compound; symmetry; case; theory; remark; top optical phonon [cm⁻¹]; expt.
tetragonal MgSnP; P4/nmm, #129; -; MACE-MPA-0 (machine-learned potential); without LO-TO splitting; 294; -
half-Heusler ScNiSb; -; +1.2% uniaxial strain along [001]; PBEsol; without LO-TO splitting; 248; -
rhombohedral CdCS₃; R3̄c, #167; -; SevenNet-0+D3(BJ) (machine-learned potential); without LO-TO splitting; 825; -
cubic ZrPtSi; F4̄3m, #216; -; PBEsol; without LO-TO splitting; 266; -
ZnO; F-43m; -; PBEsol; without LO-TO splitting; 384; ZnO (P63mc): highest zone-centre phonon 551.7 cm⁻¹ (single crystal, 10 K, inelastic neutron scattering)
hexagonal LiIS₃; P6₃, #173; -; SevenNet-0 (machine-learned potential); without LO-TO splitting; 538; -
RuWMo2; Fm-3m; -; PBEsol; without LO-TO splitting; 175; -
hexagonal CaScGeH; P6̄m2, #187; -; PBEsol; without LO-TO splitting; 1086; -
fluorite CeO₂; -; -0.75% biaxial strain in the (001) plane; PBEsol; without LO-TO splitting; 448; unstrained CeO2 (cubic fluorite, Fm-3m): highest zone-centre phonon 464 cm⁻¹ (ceramic, 300 K, Raman scattering)
monoclinic TaNbMo₂; P2/m, #10; -; r2SCAN; without LO-TO splitting; 240; -
AlBP2; P3m1; -; PBEsol; without LO-TO splitting; 694; -
trigonal PdNiSn₂; P3̄m1, #164; -; r2SCAN; without LO-TO splitting; 239; -
trigonal ScYAlN₃; P3m1, #156; -; PET-MAD-S 1.6 (machine-learned potential); without LO-TO splitting; 706; -
cubic TaNb₂; Fd3̄m, #227; -; PBEsol; without LO-TO splitting; 361; -
ThCr2Si2-type SrCo₂Si₂; I4/mmm, #139; -; PET-OMAD-S (machine-learned potential); without LO-TO splitting; 400; -
trigonal Pt₃Ni₂; P3̄m1, #164; -; PBEsol; without LO-TO splitting; 268; -
rock-salt ScS; Fm-3m; -; PBEsol; without LO-TO splitting; 326; -
tetragonal YPd₂Si₂; I4/mmm, #139; -; PBEsol; without LO-TO splitting; 453; -
trigonal Ga₂AlN₃; P3m1, #156; +1% biaxial strain in the (0001) plane; PBEsol; without LO-TO splitting; 738; -
rock-salt TiC; Fm-3m; at 12 GPa; PET-OMAD-S (machine-learned potential); without LO-TO splitting; 546; -
trigonal SrZn₂Sb₂; P3̄m1, #164; -; PBEsol; without LO-TO splitting; 171; -
Ti2Cd; I4/mmm; -; PBEsol; without LO-TO splitting; 275; -
cubic In₄P₃Bi; P4̄3m, #215; -; PET-OMAD-S (machine-learned potential); without LO-TO splitting; 289; -
trigonal SiC; P3m1, #156; -; PBEsol; without LO-TO splitting; 920; SiC (3-layer polytype, F-43m): highest zone-centre phonon 795 cm⁻¹ (Raman)
cubic LuIn₃; Pm3̄m, #221; -; optB86b-vdW; without LO-TO splitting; 140; -
Ga3AlSb4; P-4m2; -; PET-OMAD-S (machine-learned potential); without LO-TO splitting; 326; -
defect chalcopyrite ZnGa₂S₄; -; -; PBEsol; without LO-TO splitting; 362; -
K4ZnAs2; R-3m; +1% biaxial strain in the (0001) plane; PET-MAD-S 1.6 (machine-learned potential); without LO-TO splitting; 334; -
cubic NiSe₂; Pa3̄, #205; -; PET-OMAD-S (machine-learned potential); without LO-TO splitting; 220; -
alpha-Sn; Fd3̄m, #227; -; PBEsol; without LO-TO splitting; 183; Sn (alpha (diamond cubic), Fd-3m): highest zone-centre phonon 196.7 cm⁻¹ (film, 300 K, Raman mapping)
zincblende GaAs; -; -; PET-OMAD-S (machine-learned potential); without LO-TO splitting; 256; highest zone-centre phonon 269.1 cm⁻¹ (polycrystal, 295 K, micro-Raman)
layered LiRhO2; R-3m; +0.8% uniaxial strain along [11-20]; PBEsol; without LO-TO splitting; 506; -